crystal  space group  case  functional  volume per atom [Å3/atom]  experiment
zinc-blende InP  F-43m  -  PBEsol+D3(BJ)  24.6  volume = 25.03 Å³/atom (diffraction)
4H hexagonal silver  -  -3% biaxial strain in the (0001) plane  PET-OMat-S (machine-learned potential)  17.2  unstrained Ag (P63/mmc): volume = 18.04 Å³/atom (diffraction)
AgAl4  I4/m  -  PBEsol  16.4  -
body-centered cubic potassium  -  -  optB88-vdW  72.2  volume = 75.62 Å³/atom (diffraction)
ZrTi<sub>2</sub>TaN<sub>4</sub>  P4mm  -  PBEsol  10.3  -
rock-salt ZrC  Fm-3m  -  PBEsol  12.7  volume = 12.98 Å³/atom (298 K, diffraction)
B2 ZrZn  -  -  LDA  17.2  volume = 18.56 Å³/atom (diffraction)
orthorhombic iron diselenide  -  at 4 GPa  PET-OMat-S (machine-learned potential)  16.1  FeSe2 (Pnnm) at ambient pressure: volume = 16.51 Å³/atom (148 K, diffraction)